Compound	Space group	Method	Remark	E_f [eV/atom]	observed
tantalum niobium nitride Ta5Nb3N8	#38	OFR2	doubtful: it includes the strain energy of another functional's geometry	-1.3	-
Ti4C2PSe	#187	r2SCAN	-	-1.2	-
sodium cerium selenide NaCeSe2	#166	MS0	doubtful: it includes the strain energy of another functional's geometry	-1.8	-
NaSO2	#13	PBEsol	-	-1.5	formation enthalpy -1232 kJ/mol for Na2S2O4 (298.15 K, evaluated thermochemical data)
actinium gallium fluoride AcGaF6	#166	r2SCAN+D4	-	-3.8	-
La4Y4BiSb3	I4mm	r2SCAN+D3(BJ)+SOC	-	-1.0	-
GeCr2VS6	#146	BEEF-vdW	doubtful: it includes the strain energy of another functional's geometry	-0.6	-
hafnium titanium bismuth phosphide Hf3TiBi2P2	#156	LDA	doubtful: it includes the strain energy of another functional's geometry	-0.9	-
Nb-Fe compound Nb2Fe	#139	PBEsol	-	0.0	-
Cd2GeAs4	#62	HSE06	-	-0.2	-
gadolinium palladium antimonide GdPdSb	#186	MACE-MPA-0 (machine-learned potential)	-	-1.1	-
Sc4PdIn3	P4/mmm	r2SCAN	-	-0.6	-
Ga3B5N7As	R3m	r2SCAN	doubtful: it includes the strain energy of another functional's geometry	-0.6	-
niobium molybdenum carbide NbMo2C3	#190	r2SCAN	-	-0.2	-
tungsten indium oxide WInO4	#65	r2SCAN	-	-2.0	-
zirconium nitride Zr6N	#162	PBEsol	-	-0.6	-